Calculated properties

Compound  Space group  System  Functional  Result  expt.
V3Co2Ni3Pt4  No. 119  -  r²SCAN  volume 12.8 Å³ per atom  -
BiGeTe3  R-3  -  r2SCAN+rVV10  density 6.51 g/cm³; energy above competing phases -30 meV/atom; cohesive energy 3.02 eV/atom  -
Nd3Pd3Bi4  No. 220  -  r²SCAN  volume 25.8 Å³ per atom  -
Sr2La7Fe2N9  No. 139  -  r²SCAN  theoretical band gap 0.00 eV  -
MgMn3Te4  Fdd2  -  r2SCAN+rVV10  density 5.89 g/cm³; energy above competing phases 20 meV/atom; cohesive energy 3.43 eV/atom  -
ZrTcB4  Cmmm  -  r²SCAN  net magnetic moment 0.00 μB per atom  -
WRe2Ni2Os  No. 11  -  r²SCAN  formation energy -0.01 eV per atom  -
BaSrSn4As4  No. 187  NM calculation  r²SCAN  volume 28.9 Å³ per atom  -
Ra2LaReO6  No. 225  -  HSE06  volume 16.3 Å³ per atom  -
Nb9Cu  No. 166  -  r²SCAN  net magnetic moment 0.00 μB per atom  -
WC-type CrC  -  NM calculation  PBE  density 6.42 g/cm³; cohesive energy 6.02 eV/atom; states at Fermi level 0.33 per eV per atom  -
PbFe4As10O22  No. 2  -  r2SCAN+U+rVV10  density 4.66 g/cm³; energy above competing phases -6 meV/atom  density = 4.4 g/cm³ (ludlockite, measured specific gravity)
BaReO3  P63/mmc  -  r²SCAN  largest atomic moment 1.15 μB; magnetisation 0.00 T  -
PbMn4O5  No. 166  -  r2SCAN+U  theoretical band gap 0.91 eV  -
Sc2O2(SO4)  No. 15  -  r2SCAN+rVV10  density 3.99 g/cm³; energy above competing phases 56 meV/atom; cohesive energy 6.01 eV/atom  -
RaBa2WO6  I4/m  -  HSE06  theoretical band gap 4.09 eV  -
Cu6TaNbSe8  No. 216  -  r²SCAN  formation energy -0.60 eV per atom  -
SrLaPtH5  No. 187  -  r²SCAN  volume 14.6 Å³ per atom  -
Mg2GeSiP4  No. 7  -  r²SCAN  volume 21.6 Å³ per atom  -
Ti2Ni  No. 70  -  PBE  volume 15.0 Å³ per atom  Ti2Ni (Fd-3m): volume = 14.94 Å³/atom (diffraction)
HoHgCd  Immm  -  r²SCAN  volume 23.5 Å³ per atom  -
NaEuYF6  No. 143  -  r²SCAN  theoretical least direct gap 1.03 eV  -
LiCo2O4  No. 13  -  r2SCAN+U  net magnetic moment 0.00 μB per atom  -
Ac2O2Se  No. 38  -  PBE  volume 24.6 Å³ per atom  -